Calculated properties

MnZn in #221 | HSE06 hybrid DFT | maximum site-projected spin moment 3.973 Bohr magnetons; vs experimental value: Mn0.50Zn0.50 (alloy, β1, CsCl type, Pm-3m): ordered moment 3.4 μB (for Mn, canted, total Mn moment, neutron diffraction)
ScCoNi2 in #166 | DFT (PBE) | average volume per atom 13 A^3/atom
Ta5VN6 in Cm | DFT (PBEsol) | calculated band gap E_g 0.0 eV
wurtzite GaAs | revTPSS | average volume per atom 23 A^3/atom; vs experimental value: GaAs (F-43m): volume 22.59 Å³/atom (diffraction)
rock salt TiN, +1% uniaxial strain along [111] | MEAM (force field) (remark: without LO-TO splitting) | highest-frequency Γ mode without LO–TO splitting 473 cm-1
CoNi3Si8 in #221 | DFT (PBE) | E_form -0.4 eV atom⁻¹
Pb2TiSnO6 in #25 | HSE06 hybrid DFT | calculated smallest direct gap 3.079 eV
KFe2Sb2 in #139 | WC (remark: doubtful: it includes the strain energy of another functional's geometry) | E_form -0.1 eV atom⁻¹
Co in #225 | DFT (PBE) (remark: doubtful) | mean density of states in a window of roughly ±0.4 eV centred on E_F 2.297 states/eV per atom
Mg5ZnO6 in C2/m, -0.75% biaxial strain in the (010) plane | DFT (PBE) | electron effective mass 0.33 m₀
In2ScAlN4 in #6 | PET-OMat-S (machine-learned potential) | polycrystalline shear modulus in the Voigt-Reuss-Hill approximation 61.86 GPa | polycrystalline Young's modulus (Hill) 161.5 GPa | Poisson's ratio (Hill) 0.305 | longitudinal sound speed in the polycrystalline material 6.502 km/s | aggregate shear-wave velocity V_S 3.443 km/s | Debye temperature from elastic wave velocities 472.9 K
Mn2NiZnAl4 in Pmmm, -4.5% biaxial strain in the (001) plane, other dimensions held | SevenNet-0 (machine-learned potential) | strain energy per atom 53.69 meV atom⁻¹ | average in-plane normal stress (+ tensile, − compressive) -14.83 GPa